Simulation summary

formula & space group & system & theory & remark & average volume per atom [Å³/atom] & measured \\
\hline
V2SSe2Te & P3m1, no. 156 & - & r2SCAN+rVV10 & - & 21.2 & - \\
Ir (iridium) & - & -1.5% uniaxial strain along [111] & PET-OMAD-S (machine-learned potential) & - & 13.9 & unstrained Ir (Fm-3m): volume = 14.15 Å³/atom (diffraction) \\
MoCu6Al & P4/mmm, no. 123 & - & r2SCAN+rVV10 & - & 12.4 & - \\
MgLaNO & Pmc2_1, no. 26 & - & BEEF-vdW & - & 16.9 & - \\
IrRhIn2 & Fm-3m, no. 225 & - & PBEsol & - & 16.4 & - \\
BaSnF6 & R-3m & -1% uniaxial strain along [11-20] & PBEsol & - & 15.0 & - \\
Zr4C2SbS & P-6m2 & - & r2SCAN+SOC & - & 16.8 & - \\
Au2SnBr6 & R-3, no. 148 & at 4 GPa & HSE06+D3 & - & 25.2 & - \\
H4NF & P63mc & at 3 GPa & r²SCAN & doubtful: it relaxed to a cell whose proportions differ from the given one's by over 8% & 9.1 & H4NF (P63mc) at ambient pressure: volume = 10.17 Å³/atom (diffraction) \\
Zr3WSSe7 & Pm & - & rVV10 & - & 24.3 & - \\
SrZnGaGe2 & I-4m2, no. 119 & - & HSE06 & - & 21.6 & - \\
HfNbSe3Te & P3m1 & - & rVV10 & - & 25.4 & - \\
Ba3BeN2Se & P4/mmm & - & LAK & - & 26.4 & - \\
Ag2TeI4 & I4/m, no. 87 & +0.8% biaxial strain in the (100) plane & PBEsol & - & 35.0 & - \\
Ti4SbN2S & P-6m2, no. 187 & - & r²SCAN & - & 13.3 & - \\
BaSr2In3Sn3H3 & R3, no. 146 & - & r²SCAN & - & 25.5 & - \\